{"compound": "ScTlGeBr6", "space_group": "P312", "method": "HSE06", "calculated smallest direct gap [eV]": 3.756}
{"compound": "YZrCu2Ga2", "space_group": "P-6m2", "method": "PET-MAD-S 1.6 (machine-learned potential)", "elastic constant C44 [GPa]": 62.48, "Poisson's ratio (Hill average)": 0.242, "longitudinal speed of sound in a polycrystal [km/s]": 4.982, "transverse speed of sound in a polycrystal [km/s]": 2.905, "elastic Debye temperature [K]": 367.1}
{"compound": "LaFeO3", "space_group": "Imma", "method": "PET-OMat-S (machine-learned potential)", "remark": "without LO-TO splitting", "top optical phonon [cm-1]": 661, "measured": "LaFeO3 (Pnma): highest zone-centre phonon 642 cm⁻¹ (at 80 K, by Raman scattering, on a powder)"}
{"compound": "TiHg", "space_group": "P4/mmm", "method": "OFR2", "remark": "doubtful: the cells may be in different spin or electronic states, so their differences needn't come from the stated change", "density of states within about 0.4 eV of the Fermi level [states/eV per atom]": 0.673}
{"compound": "TiTe2", "space_group": "P63mc", "system": "+4.5% (0001) biaxial strain, out-of-plane dimension fixed", "method": "HSE06+D3(BJ)", "calculated band gap [eV]": 0.00, "measured": "unstrained TiTe2 (P-3m1): band gap 0 eV (metallic, no gap)"}
{"compound": "Li2YSbTe4", "space_group": "P2/m", "method": "PBEsol", "elastic Debye temperature [K]": 214.4}
{"compound": "ordered Sn0.3Ge0.3Si0.4", "space_group": "R3m", "method": "PBEsol", "lowest optical phonon at the zone centre (negative if imaginary) [cm⁻¹]": 35.15}
{"compound": "Ti2TaSn", "space_group": "Cmcm", "method": "HSE06", "volume [Å³/atom]": 17.8}
{"compound": "TaNb3P4O4", "space_group": "Cm", "method": "HSE06", "volume [Å³/atom]": 18.9}
{"compound": "In2Ga6Se7S", "space_group": "P3m1", "system": "(0001) biaxial strain, ε = -0.5%", "method": "r²SCAN+D3(BJ)", "energy relative to the unstrained cell [meV/atom]": 0.459, "mean in-plane stress, positive in tension [GPa]": -0.582}
{"compound": "MnHfO3", "space_group": "R-3", "system": "on the lattice of MnPtO3", "method": "vdW-DF2", "largest spin moment on one atom [μB]": 4.450}
{"compound": "AgInGa4S4Se4", "space_group": "P-42m", "system": "+2.25% [110]/[001] shear strain", "method": "SCAN0", "calculated band gap [eV]": 2.15}
{"compound": "CaNiAg", "space_group": "Imma", "method": "r²SCAN+rVV10", "density of states within about 0.2 eV of the Fermi level [states/eV per atom]": 0.452}
{"compound": "YLaSi2", "space_group": "Amm2", "method": "r2SCAN", "phonon-limited resistivity at 300 K [μΩ cm]": 49.3}
{"compound": "K3AgBr2", "space_group": "I4/mmm", "method": "MACE-MPA-0 (machine-learned potential)", "elastic constant C44 [GPa]": 3.74, "Poisson's ratio (Hill average)": 0.286, "longitudinal speed of sound in a polycrystal [km/s]": 2.604, "transverse speed of sound in a polycrystal [km/s]": 1.425, "elastic Debye temperature [K]": 139.0}
{"compound": "ordered Cs0.25Rb0.75O", "space_group": "C2", "method": "MACE-MPA-0 (machine-learned potential)", "volume [Å³/atom]": 24.8}
{"compound": "FeC2N2S2", "space_group": "C2/m", "system": "-0.75% uniaxial strain along [100]", "method": "r²SCAN+rVV10", "remark": "not the ground state", "largest spin moment on one atom [μB]": 3.388, "energy relative to the unstrained cell [meV/atom]": 0.373, "uniaxial stress, positive in tension [GPa]": -0.936, "measured": "unstrained FeC2N2S2 (C2/m): ordered moment 4.95 μB (for Fe, 10 K, neutron powder diffraction)"}
{"compound": "In4BP4Bi", "space_group": "Imm2", "method": "PBEsol", "energy of formation [eV/atom]": 0.10}
{"compound": "Ru2PdPtO8", "space_group": "Immm", "method": "LDA", "volume [Å³/atom]": 10.3}
{"compound": "V3Mo5", "space_group": "P4/mmm", "method": "LDA", "volume [Å³/atom]": 14.2}
{"compound": "In6N3PAs2", "space_group": "P31m", "system": "at 8 gigapascals", "method": "BLYP", "density of states within about 0.4 eV of the Fermi level [states/eV per atom]": 0.136}
{"compound": "ReB3", "space_group": "R-3m", "method": "PBEsol", "phonon-limited resistivity at 300 K [μΩ cm]": 47.9}
{"compound": "C11b Cr2Al", "space_group": "I4/mmm", "system": "+1.6% (110) biaxial strain, out-of-plane dimension fixed", "method": "PBEsol", "remark": "without LO-TO splitting", "top optical phonon [cm-1]": 385}
{"compound": "layered hexagonal MgMoN2", "system": "+2% uniaxial strain parallel to [0001]", "method": "HSE06", "volume [Å³/atom]": 9.6, "measured": "unstrained MgMoN2 (P63/mmc): volume 9.68 Å³/atom (298 K, diffraction)"}